{"compound": "α-cristobalite GeO2", "space_group": "P41212", "system": "+1% biaxial strain in the (110) plane", "method": "r2SCAN+D3(BJ)-ATM", "remark": "without LO-TO splitting", "maximum zone-center phonon frequency (no LO-TO splitting) [cm⁻¹]": 946, "observed": "unstrained GeO2 (rutile-type, P42/mnm): highest zone-centre phonon = 873 cm⁻¹ (300 K, micro-Raman spectroscopy)"}
{"compound": "CdHfO3", "space_group": "R-3", "system": "ε_biax = +0.8% in the (10-10) plane", "method": "PBEsol", "remark": "without LO-TO splitting", "maximum zone-center phonon frequency (no LO-TO splitting) [cm⁻¹]": 635}
{"compound": "Al2Ir", "space_group": "Pmmm", "method": "PBEsol", "remark": "without LO-TO splitting", "maximum zone-center phonon frequency (no LO-TO splitting) [cm⁻¹]": 420}
{"compound": "2H-NbS2", "space_group": "P63/mmc", "system": "+1.2% biaxial strain in the (0001) plane", "method": "rVV10", "remark": "without LO-TO splitting", "maximum zone-center phonon frequency (no LO-TO splitting) [cm⁻¹]": 373, "observed": "unstrained NbS2 (3-layer polytype, R3m): highest zone-centre phonon = 450 cm⁻¹ (Raman spectroscopy)"}
{"compound": "TlCdFBr2", "space_group": "P21/m", "system": "biaxially strained by +1% in the (001) plane, cell otherwise fixed", "method": "r2SCAN+rVV10", "remark": "without LO-TO splitting", "maximum zone-center phonon frequency (no LO-TO splitting) [cm⁻¹]": 329}
{"compound": "YSbV2O8", "space_group": "I-4m2", "method": "PET-OMat-S (machine-learned potential)", "remark": "without LO-TO splitting", "maximum zone-center phonon frequency (no LO-TO splitting) [cm⁻¹]": 849}
{"compound": "A15 Mo3Ir", "system": "external pressure of 2.5 GPa", "method": "PBEsol", "remark": "without LO-TO splitting", "maximum zone-center phonon frequency (no LO-TO splitting) [cm⁻¹]": 292}
{"compound": "HgTlAlSeTe3", "space_group": "P1", "method": "PET-OMAD-S (machine-learned potential)", "remark": "without LO-TO splitting", "maximum zone-center phonon frequency (no LO-TO splitting) [cm⁻¹]": 335}
{"compound": "AgHg2AlO4", "space_group": "I-42m", "method": "PBEsol", "remark": "without LO-TO splitting", "maximum zone-center phonon frequency (no LO-TO splitting) [cm⁻¹]": 679}
{"compound": "YPt3P", "space_group": "P4mm", "system": "ε_biax = -2% in the (001) plane", "method": "HSE06", "remark": "without LO-TO splitting", "maximum zone-center phonon frequency (no LO-TO splitting) [cm⁻¹]": 458}
{"compound": "Si2N2O", "space_group": "Cmc21", "system": "ε_biax = +0.8% in the (100) plane", "method": "PBEsol", "remark": "without LO-TO splitting", "maximum zone-center phonon frequency (no LO-TO splitting) [cm⁻¹]": 1056}
{"compound": "Fe2CoNiPd4P4", "space_group": "I-42m", "method": "PBEsol", "remark": "without LO-TO splitting", "maximum zone-center phonon frequency (no LO-TO splitting) [cm⁻¹]": 462}